Computed values

PbGe2SSeTe [I4mm] was studied in revTPSS, where its atomic volume equals 25 A^3/atom.
Within r2SCAN meta-GGA, LaPtGe₃ (lanthanum platinum germanide) [I4mm] is found to have an average DOS within approximately ±0.2 eV of the Fermi level of 0.256 states/eV per atom.
CaPbTi2O6 [P4mm] was studied in r2SCAN meta-GGA, where its atomic volume equals 12 A^3/atom.
Within r2SCAN meta-GGA, ZnAs (zinc arsenide) [Pbca] is found to have a lowest zone-center optical phonon frequency (negative if imaginary) of 57.48 cm⁻¹, an average κL at 300 K of 3.395 W m⁻¹ K⁻¹ and an average lattice thermal conductivity of the isotopically pure crystal at 300 K of 3.412 W m⁻¹ K⁻¹. Measurements on ZnAs (Pbca) find a thermal conductivity of 2 W/(m K) (295 K, total conductivity measured at 2-400 K).
Within r2SCAN meta-GGA, alpha-PbO2-type SnO2 [Pbcn] (+1.8% shear strain between [010] and [100]) is found to have an avg. NN distance rNN of 2.033 Å, a shortest center-to-vertex distance in the Sn coordination polyhedron of 2.028 Å and a longest Sn–neighbour distance in the first coordination sphere of 2.122 Å.
Within HSE06 hybrid DFT, RbSbO2 [C2/c] is found to have a theoretical E_gap of 3.2 eV.
Within r2SCAN meta-GGA, Al₂Co₂SiGe [Imma] is found to have a lowest zone-center optical phonon frequency (negative if imaginary) of 146.1 cm⁻¹.
Within DFT (PBEsol), intermetallic PdNi₂Ga [P4/mmm] (with the lattice vectors of PdNi₂Al) (remark: without LO-TO splitting) is found to have a highest phonon wavenumber at q = 0 (without LO–TO splitting) of 272 cm⁻¹.
Within r2SCAN meta-GGA, AgCd₂AlO₄ (silver cadmium aluminum oxide) [I4̄2m] is found to have an atomic volume of 14 A^3/atom.
Mn3Ir [Pm-3n] was studied in SevenNet-0 (machine-learned potential) (remark: not the ground state), where its E_f equals 0.0 eV/atom.
Nb₃TaP₄O₄ [Cm] was studied in r2SCAN meta-GGA, where its atomic volume equals 19 A^3/atom.
Within r2SCAN meta-GGA, Cs₄GaI₅ (cesium gallium iodide) [I4] (remark: without LO-TO splitting) is found to have a highest phonon wavenumber at q = 0 (without LO–TO splitting) of 112 cm⁻¹.
MgZn₂Te₃ (magnesium zinc telluride) [Cmc2₁] was studied in HSE06 hybrid DFT, where its theoretical Eg^dir equals 2.499 eV.
Ga₃InP₂As₂ [R3m] ([0001]–[11̄00] shear strain: +1.12%) was studied in r2SCAN meta-GGA, where its lowest zone-center optical phonon frequency (negative if imaginary) equals 44.19 cm⁻¹.
CdHOBr [P63mc] (+1.5% biaxial strain in the (0001) plane) was studied in DFT (PBEsol), where its lowest zone-center optical phonon frequency (negative if imaginary) equals 29.45 cm⁻¹, its average electronic part of the relative permittivity equals 4.341, its directionally averaged long-wavelength refractive index equals 2.083 and its double refraction (ne − no) equals -0.090.
MgZn₅O₆ (magnesium zinc oxide) [P3̄m1] (P = 12 GPa) was studied in HSE06 hybrid DFT, where its theoretical Eg^dir equals 3.479 eV.
intermetallic TaMoPt₄ [Pmmm] was studied in DFT-LDA, where its average DOS within approximately ±0.2 eV of the Fermi level equals 0.588 states/eV per atom.
Fe2Pt3Ni [C2/m] was studied in WC, where its average DOS within approximately ±0.2 eV of the Fermi level equals 0.929 states/eV per atom, its degree of spin polarisation around EF equals -47.63 % and its maximum atom-resolved spin moment equals 2.989 μB.
Within DD-r2SCANH, chalcopyrite ZnSiP₂ (biaxial ε∥ = +1%, (100) plane) is found to have a theoretical Eg^dir of 2.106 eV. Measurements on unstrained ZnSiP2 (chalcopyrite, I-42d) find a smallest direct gap of 2.98 eV (A transition, pseudodirect material).
Within DFT (PBEsol), TiAgGa2 [P4/mmm] (on the lattice of ZrAgGa2) is found to have a lowest zone-center optical phonon frequency (negative if imaginary) of 88.98 cm⁻¹.
Within r2SCAN+D3(BJ), Sc3AlO6 [R-3] is found to have a lowest zone-center optical phonon frequency (negative if imaginary) of 175.4 cm⁻¹, an average electronic part of the relative permittivity of 4.007, a directionally averaged long-wavelength refractive index of 2.002 and a double refraction (ne − no) of -0.013.
Within PET-MAD-S 1.6 (machine-learned potential), BaMg4Ge2Si [P4/mmm] is found to have an elastic stiffness coefficient c44 of 43.29 GPa, a Poisson's ratio (Voigt–Reuss–Hill average) of 0.186, a longitudinal wave velocity of the polycrystalline aggregate of 5.358 km s⁻¹, a polycrystalline transverse sound velocity of 3.328 km s⁻¹ and a ΘD (elastic) of 382.6 K.
intermetallic AuCu₂Al [Pmmm] was studied in DFT (PBEsol) (remark: without LO-TO splitting), where its highest phonon wavenumber at q = 0 (without LO–TO splitting) equals 291 cm⁻¹.
Within r2SCAN meta-GGA, intermetallic CrFe₂Pd₂ [I4/mmm] (P = 1.5 GPa) (remark: doubtful) is found to have an average DOS within approximately ±0.2 eV of the Fermi level of 0.620 states/eV per atom, a degree of spin polarisation around EF of -38.19 % and a maximum atom-resolved spin moment of 3.192 μB.
Within r2SCAN meta-GGA, Ba₂GeSe₄ [Ama2] (biaxial ε∥ = -1.6%, (001) plane) (remark: without LO-TO splitting) is found to have a highest phonon wavenumber at q = 0 (without LO–TO splitting) of 280 cm⁻¹.
InBAl6N8 [P3m1] was studied in evGW0@r2SCAN, where its theoretical Eg^dir equals 2.538 eV.
Within TASK, Ta₂Li₂SeS₃ [P3m1] is found to have a hole conductivity effective mass (directional harmonic mean) of 0.548 m_e.
Within PET-OMAD-S (machine-learned potential), chalcopyrite ZnGeSb₂ [I4̄2d] (+3% (001) biaxial strain, out-of-plane dimension fixed) (remark: without LO-TO splitting) is found to have a highest phonon wavenumber at q = 0 (without LO–TO splitting) of 208 cm⁻¹.
Within DFT (PBEsol), CaF2-type NiSi₂ (biaxial ε∥ = +1.2%, (111) plane) is found to have a lowest zone-center optical phonon frequency (negative if imaginary) of 294.7 cm⁻¹, a phonon-induced electrical resistivity parallel to the basal plane at 300 K of 10.93 micro-ohm cm, a c-axis electron-phonon resistivity at 300 K of 11.58 micro-ohm cm, an electron-phonon interaction constant lambda of 0.280 and a 300 K electron mean free path of 12.93 nm. In experiments on unstrained NiSi2 (Fm-3m), the resistivity is 50 μΩ cm and the resistivity is 50 μΩ cm (approximate).
Within TASK, ZnCdSn2P2As2 [C2] is found to have a theoretical E_gap of 1.0 eV.
intermetallic AuAgCu₂ [P4/mmm] was studied in DFT (PBEsol), where its ΘD (elastic) equals 252.6 K.
Within HSE06 hybrid DFT, intermetallic RuCu₃ [Cmmm] is found to have a lowest zone-center optical phonon frequency (negative if imaginary) of 61.27 cm⁻¹.